Simulation summary

Q: What does DFT-LDA give for wurtzite boron arsenide?
A: The computed band gap is 1.19 eV.
In the lab, BAs (cubic (zinc blende), F-43m) shows a band gap of 1.82 eV (single crystal, 300 K, UV-visible absorption).

Q: What does DFT (PBE) give for Gd2Co2AlAs (P4mm)?
A: The density ρ is 7.828 g/cc, the ⟨d_NN⟩ is 2.599 angstrom, the a-axis lattice constant is 4.091 angstrom, the unit cell dimension c is 6.772 angstrom and the average Gd-site bond length (first coordination sphere) is 3.034 angstrom.

Task: estimate the DFT-LDA result for TlScS2 (P6_3/mmc) (+2% biaxial strain in the (0001) plane, other dimensions held).
Answer: elastic strain energy 7.418 meV atom⁻¹ and average in-plane stress (tensile positive) 2.653 GPa

Task: estimate the HSE06@PBE result for WSi3O8 (C2) (-2% uniaxial strain along [001]).
Answer: computed band gap 2.67 eV

Task: estimate the optB88-vdW result for AgCuTcCl6 (R3).
Answer: ΔH_f -0.77 eV atom⁻¹

Q: What does DFT-LDA give for ScInAlN3 (C2/m) (-3.6% biaxial strain in the (100) plane, other dimensions held) (remark: doubtful)?
A: The electron effective mass is 0.86 m0.

Q: What does DFT-LDA give for 2H delafossite copper gallium oxide?
A: The computed band gap is 1.19 eV.
When CuGaO2 (Pna21) is measured, the band gap is 1.47 eV (powder, diffuse reflectance absorption edge).

Q: What does DFT (PBE) give for Y2AlAs3 (P-6m2)?
A: The ΔH_f is -0.94 eV atom⁻¹.

Task: estimate the DFT (r2SCAN) result for B2NAs (P-4m2) (+0.5% biaxial strain in the (110) plane).
Answer: wavenumber of the lowest-lying optical phonon at the Brillouin zone centre (negative if imaginary) 321.5 cm-1

Q: What does DFT (PBE) give for Hf3ZrC4 (R-3m) (-0.75% uniaxial strain along [0001])?
A: The mean transverse normal strain is 0.158 %.

Q: What does DFT (PBEsol) give for SrMnTiSe4 (Imma) (+3% biaxial strain in the (001) plane, other dimensions held)?
A: The net spin moment is 0.71 Bohr magnetons per atom.

Task: estimate the DFT (PBE) result for HfTa3Nb2N6 (P3m1) (on the lattice of HfZr3Nb2N6).
Answer: D(E) averaged from about 0.4 eV below to about 0.4 eV above E_F 0.417 states/eV per atom